Calculated properties

Formula, Symmetry, Case, Method, Remark, Result, measured
AlAgSe2, "P-4m2, tetragonal", -, HSE, doubtful: it includes the strain energy of another functional's geometry, ΔEf -0.7 eV atom⁻¹, -
Al2RuPt, "Fm-3m, cubic", -, HSE, doubtful: it includes the strain energy of another functional's geometry, ΔEf -1.1 eV atom⁻¹, -
GaIn5AsP3Sb2, "P1, triclinic", -, r²SCAN, -, highest phonon frequency at q = 0 for the cell used in the calculation 318.3 1/cm; ΔE_mix vs. C222 In5GaP4Sb2 and C222 In5GaAs4Sb2 1.234 meV per atom, -
ZnCa2NSb, "P4/mmm, tetragonal", -, SCAN, -, volume 20 Å^3/atom, -
YNaK2I6, "R3, rhombohedral", -, GW (G₀W₀@r2SCAN), -, theoretical energy gap 5.9 eV, -
InTi2P, "P63/mmc, hexagonal", -, RPA@r2SCAN, -, ΔEf -0.7 eV atom⁻¹, -
Pb2PtCaO6, "Cmmm, orthorhombic", -, r²SCAN, "doubtful: the average over energy may be far from the value at the Fermi level itself, and can even change the other way", N(E) within ~0.2 eV of EF 0.207 states/eV per atom, -
GaRhBr6, "C2, monoclinic", -, HSE06+D3, -, lowest optical phonon frequency at Γ (imaginary shown as negative) 70.76 1/cm, -
L12 Pt3Hf, "Pm-3m, cubic", -, r2SCAN+SOC, -, N(E) within ~0.2 eV of EF 0.058 states/eV per atom, -
AuHf4C2S, "P-6m2, hexagonal", -, optB88-vdW, -, N(E) within ~0.2 eV of EF 0.531 states/eV per atom, -
CoReB2, "Amm2, orthorhombic", -, r2SCAN+rVV10, -, N(E) within ~0.2 eV of EF 0.519 states/eV per atom; ⟨vF⟩ 3.009 10⁵ m/s, -
CuCaO2, "P4/mmm, tetragonal", +3% biaxial strain parallel to (100), GGA-PBEsol, without LO-TO splitting, top zone-centre optical mode 646 1/cm, "CuCaO2 (infinite-layer, P4/mmm): highest zone-centre phonon = 573 cm⁻¹ (film, 300 K, infrared reflectivity)"